{"formula": "KNaNiF4 (potassium sodium nickel fluoride)", "sg": "P4/mmm", "xc": "PBE+U", "unit-cell edge length a [angstrom]": 4.011, "unit-cell parameter c [angstrom]": 12.65}
{"formula": "Mg2Si (magnesium silicide)", "sg": "Fm-3m", "xc": "DFT (r2SCAN)", "Hill shear modulus [GPa]": 51.08, "Hill-averaged Young's modulus [GPa]": 118.9, "elastic stiffness c11 [GPa]": 128.8, "elastic stiffness c12 [GPa]": 24.18, "elastic stiffness c44 [GPa]": 50.26, "expt.": "shear modulus 47.6 GPa (single crystal, isotropic average of measured single-crystal elastic constants), Young's modulus 110 GPa (resonant ultrasound), C11 121 GPa, C12 22 GPa, C44 46.4 GPa (single crystal, 298 K, adiabatic)"}
{"formula": "Al2 C1 S1", "sg": "R-3m", "case": "-0.5% uniaxial deformation along [1-100]", "xc": "DFT (PBE)", "near-Fermi-level density of states (DOS, window half-width ≈ 0.2 eV) [states/eV per atom]": 0.037, "E_strained − E_unstrained [meV per atom]": 0.332, "uniaxial stress (tension positive) [GPa]": -1.666}
{"formula": "CaBe3O8 (calcium beryllium oxide)", "sg": "R-3", "xc": "SevenNet-l3i5 (machine-learned potential)", "elastic stiffness c44 [GPa]": 114.2, "Hill-averaged Poisson ratio": 0.428, "polycrystalline longitudinal sound velocity [km s⁻¹]": 16.19, "shear sound speed (polycrystalline) [km s⁻¹]": 5.734, "θD from elastic constants [K]": 1015}
{"formula": "GeSi2O6", "sg": "C2", "case": "+1.5% uniaxial strain along [010]", "xc": "DFT (PBEsol)", "theoretical electronic band gap [eV]": 4.50}
{"formula": "CoF2", "sg": "P42/mnm", "xc": "HSE03", "net magnetic moment μ [μ_B/atom]": 1.00}
{"formula": "Co1 Ge1 Ni7 Si3", "sg": "Pm", "case": "+2.4% uniaxial deformation along [001]", "xc": "DFT (LDA)", "near-Fermi-level density of states (DOS, window half-width ≈ 0.4 eV) [states/eV per atom]": 0.445}
{"formula": "Li2MnN2", "sg": "P-3m1", "case": "+1.5% uniaxial strain along [1-100]", "xc": "PET-OMat-S (machine-learned potential)", "atomic volume [Å3/atom]": 8.5}
{"formula": "InTe", "sg": "C2/m", "case": "-4.5% biaxial strain in the (001) plane", "xc": "PBE+D3(BJ)", "remark": "without LO-TO splitting", "highest-frequency Γ mode without LO–TO splitting [cm^-1]": 201}
{"formula": "Ge1 Hf2 N4", "sg": "P21/m", "xc": "hybrid DFT (HSE06)", "theoretical Eg (direct) [eV]": 2.739}
{"formula": "ordered Ge1.5Si1.5N4", "sg": "C2", "case": "-2% uniaxial deformation along [001]", "xc": "DFT (PBEsol)", "atomic volume [Å3/atom]": 10.4}
{"formula": "ordered PtGe0.5Si0.5", "sg": "Pmc21", "case": "biaxial ε∥ = -1%, (001) plane", "xc": "MACE-MPA-0 (machine-learned potential)", "atomic volume [Å3/atom]": 15.8}
{"formula": "InAlO3 (indium aluminum oxide)", "sg": "R3c", "xc": "MACE-MPA-0 (machine-learned potential)", "atomic volume [Å3/atom]": 10.6}
{"formula": "BaMg4Si3 (barium magnesium silicide)", "sg": "P4/mmm", "xc": "DFT (PBE)", "elastic stiffness c33 [GPa]": 99.82, "elastic stiffness c44 [GPa]": 45.62, "Hill-averaged Poisson ratio": 0.181, "polycrystalline longitudinal sound velocity [km s⁻¹]": 6.103, "shear sound speed (polycrystalline) [km s⁻¹]": 3.809, "θD from elastic constants [K]": 439.5}
{"formula": "Li3Cr2O5 (lithium chromium oxide)", "sg": "Cm", "xc": "DFT (r2SCAN)", "largest single-site spin moment (m_max) [Bohr magnetons]": 2.710}
{"formula": "MgZnO2", "sg": "Pmc21", "xc": "r²SCAN+D3(BJ)-ATM", "one-third of the trace of the high-frequency dielectric tensor": 3.389, "long-wavelength index of refraction (isotropic average)": 1.841}
{"formula": "Ga2B2N3P", "sg": "Pmm2", "xc": "DFT (PBE)", "remark": "doubtful: it includes the strain energy of another functional's geometry", "formation enthalpy [eV/atom]": 0.14}
{"formula": "C10 Si8 Sn1 Ta1", "sg": "R3m", "xc": "DFT (PBEsol)", "formation enthalpy [eV/atom]": -0.02}
{"formula": "L12 Ni3Fe", "sg": "Pm-3m", "case": "+0.5% uniaxial deformation along [001]", "xc": "DFT (LDA)", "spin polarisation of the electronic states near the Fermi level [%]": -61.97, "largest single-site spin moment (m_max) [Bohr magnetons]": 2.708, "E_strained − E_unstrained [meV per atom]": 0.155, "uniaxial stress (tension positive) [GPa]": 1.051, "expt.": "unstrained Ni3Fe (Cu3Au type, Pm-3m): ordered moment 2.97 μB (for Fe, ordered, neutron diffraction)"}
{"formula": "PbMg3S4 (lead magnesium sulfide)", "sg": "R3m", "case": "at a pressure of 2 GPa", "xc": "DFT (r2SCAN)", "atomic volume [Å3/atom]": 24.3}
{"formula": "ordered In0.5GaAl0.5Se3", "sg": "Cm", "xc": "DFT (PBE)", "crystallographic density Dx [g cm⁻³]": 4.815, "nearest-neighbor distance averaged over all atoms [angstrom]": 2.477, "unit-cell edge length a [angstrom]": 18.68, "lattice constant b [angstrom]": 3.826, "unit-cell parameter c [angstrom]": 7.410, "conventional unit cell angle β [°]": 100.5}
{"formula": "rock-salt CaSe", "sg": "Fm-3m", "case": "+1.12% shear strain between [001] and [110]", "xc": "DFT (PBEsol)", "remark": "without LO-TO splitting", "highest-frequency Γ mode without LO–TO splitting [cm^-1]": 182, "expt.": "unstrained CaSe (Fm-3m): highest zone-centre phonon 168 cm⁻¹ (single crystal, infrared reflection)"}
{"formula": "ordered MoS0.5Se1.5", "sg": "P-3m1", "case": "ordered P-3m1 structure with 5% unlike-atom pairs", "xc": "DFT (PBE)", "remark": "doubtful: it includes the strain energy of another functional's geometry", "formation enthalpy [eV/atom]": -0.71}
{"formula": "Al1 O6 Ru1 Sb2", "sg": "C2/m", "xc": "DFT (r2SCAN)", "remark": "doubtful: it includes the strain energy of another functional's geometry", "formation enthalpy [eV/atom]": -1.48}